First-principles data

formula; space group; case; method; remark; result; measured
tetragonal Pb3S2Se; I4/mmm; -; DFT-LDA; -; frequency of the lowest Γ-point optical mode (negative values denote imaginary frequencies) -37.10 cm-1; -
CdSnSSe; R3m; on the lattice of PbSnSSe; GGA-PBEsol; -; calculated energy band gap 0.35 eV; -
monoclinic Be3ZnO3Se; Pm; -; AM05; doubtful; B0 109 GPa; -
trigonal YScAl2O6; P-3m1; -; PET-OMat-S (machine-learned potential); -; atomic volume 11.3 Å³ per atom; -
6H-carborundum; -; relaxed from P63mc polymorph 2; PBE0@PBE; -; calculated energy band gap 3.61 eV; band gap = 2.86 eV (6H, 300 K)
orthorhombic GeS; Pnma; +2% uniaxial strain along [001]; rev-vdW-DF2; -; "a 10.54 Å; cell length b 3.657 Å; unit cell dimension c 4.362 Å; volumetric mass density 4.135 g cm⁻³; avg. NN distance rNN 2.460 Å; shortest bond length from Ge to its first coordination sphere 2.460 Å"; "GeS (Pnma): a = 10.44, b = 3.65, c = 4.3 Å (diffraction, on the paper's own axes); unstrained GeS (orthorhombic, B16 type, Pnma): density = 4.2 g/cm³"
In3PAsN; Pm; -; MACE-MPA-0 (machine-learned potential); without LO-TO splitting; highest-frequency Γ mode without LO–TO splitting 451 cm-1; -
cubic cobalt metal; Fm-3m; -; GGA-PBEsol; -; "D(E) averaged from about 0.2 eV below to about 0.2 eV above EF 1.138 states/eV per atom; average electron speed at the Fermi level 3.769 10⁵ m/s; spin polarization around the Fermi energy -74.11 %; GH 115.2 GPa; E_Hill 298.1 GPa; C11 332.1 GPa"; "Young's modulus = 199.7 GPa (β (fcc), 298 K), C11 = 225 GPa (298 K); Co (P63/mmc): shear modulus = 75 GPa"
hexagonal boron monophosphide; P-6m2; (0001) biaxial strain, ε = +1%; r2SCAN meta-GGA; doubtful: the k-points may have missed a band edge, or a crossing of bands; hole effective mass (harmonic mean over directions) 0.392 m_0; -
TiNbRu4NiAl3; Amm2; -; PET-OMat-S (machine-learned potential); -; "GH 94.16 GPa; E_Hill 243.4 GPa; Voigt-Reuss-Hill Poisson ratio ν_VRH 0.292; polycrystalline longitudinal sound velocity 6.313 km s⁻¹; transverse sound velocity vt of the polycrystalline aggregate 3.420 km s⁻¹; Debye temperature derived from elastic moduli 470.1 K"; -
trigonal VNBr; P-3m1; -; PBE+D3(BJ); -; atomic volume 15.4 Å³ per atom; -
monoclinic Ge4Si5C5; Cm; under uniaxial strain of -3.6% in the [100] direction, other dimensions fixed; DFT-LDA; -; D(E) averaged from about 0.4 eV below to about 0.4 eV above EF 0.098 states/eV per atom; -
rhombohedral ordered PbSe0.25Te0.75; R-3m; -; DFT-LDA; -; calculated direct band gap 0.636 eV; -
orthorhombic nickel monosilicide; Pmmn; -; PET-OMat-S (machine-learned potential); -; frequency of the lowest Γ-point optical mode (negative values denote imaginary frequencies) 184.6 cm-1; -
hexagonal Al3C2Si; P63/mmc; -; r2SCAN meta-GGA; -; D(E) averaged from about 0.4 eV below to about 0.4 eV above EF 0.302 states/eV per atom; -
cubic antiperovskite Ba3NAs; -; -; GGA-PBEsol; doubtful: two programs disagree under PBEsol; frequency of the lowest Γ-point optical mode (negative values denote imaginary frequencies) -222.1 cm-1; -